{"compound": "intermetallic La2NiCuZn2", "space_group": "Pmc2_1", "method": "DFT (PBE)", "calculated VBM–CBM gap [eV]": 0.0}
{"compound": "cerium cobalt phosphide (Ce3Co7P5)", "space_group": "I-4m2", "method": "DFT (PBE)", "magnetic moment per atom [Bohr magnetons per atom]": 0.4}
{"compound": "rubidium copper mercury fluoride (RbCuHgF6)", "space_group": "F-43m", "method": "hybrid DFT (HSE06)", "calculated smallest direct gap [eV]": 2.54, "ρ_calc [g cm⁻³]": 5.26}
{"compound": "intermetallic Nb6RhAu", "space_group": "Pm-3", "method": "DFT (r2SCAN)", "V/N [Å3/atom]": 17}
{"compound": "CsMnAu4Ga3", "space_group": "P1", "method": "DFT (r2SCAN)", "magnetic moment per atom [Bohr magnetons per atom]": 0.0}
{"compound": "scheelite-type LiHoF4", "method": "hybrid DFT (HSE06)", "remark": "4f levels left out", "calculated smallest direct gap [eV]": 10.21}
{"compound": "H1 Lu1 O1", "space_group": "F-43m", "method": "DFT (r2SCAN)", "magnetic moment per atom [Bohr magnetons per atom]": 0.0}
{"compound": "strontium manganese germanide (SrMnGe)", "space_group": "P4/nmm", "measured": "volume 24.24 Å³/atom (diffraction)", "method": "DFT (PBE)", "V/N [Å3/atom]": 24}
{"compound": "manganese vanadium oxide (Mn2VO4)", "space_group": "I4_1/amd", "method": "r²SCAN+U", "ρ_calc [g cm⁻³]": 4.72, "ΔE vs. competing phases [meV atom⁻¹]": 56}
{"compound": "Mo2 O4 Si1", "space_group": "Fddd", "method": "r²SCAN+U", "formation energy from the elements [eV per atom]": -2.1}
{"compound": "KGdGeTe4", "space_group": "P21", "method": "DFT (r2SCAN)", "formation energy from the elements [eV per atom]": -0.9}
{"compound": "sodium thallium tantalum sulfide (NaTl2TaS4)", "space_group": "I-42m", "method": "DFT (PBE)", "magnetic moment per atom [Bohr magnetons per atom]": 0.0}
{"compound": "cerium zirconium oxide (Ce2ZrO6)", "space_group": "P-3m1", "method": "DFT (r2SCAN)", "ρ_calc [g cm⁻³]": 6.85, "ΔE vs. competing phases [meV atom⁻¹]": 46, "E_coh per atom [eV per atom]": 7.09}
{"compound": "BaWON2", "space_group": "P31", "method": "hybrid DFT (HSE06)", "calculated VBM–CBM gap [eV]": 2.5}
{"compound": "calcium yttrium niobium oxide (Ca2YNbO6)", "space_group": "P2_1/c", "method": "DFT (PBE)", "formation energy from the elements [eV per atom]": -3.1}
{"compound": "PbBiO2Br", "space_group": "Cmcm", "measured": "PbBiO2Br (alloy, I4/mmm): band gap 2.47 eV (optical absorption edge)", "method": "r²SCANh", "calculated VBM–CBM gap [eV]": 3.0}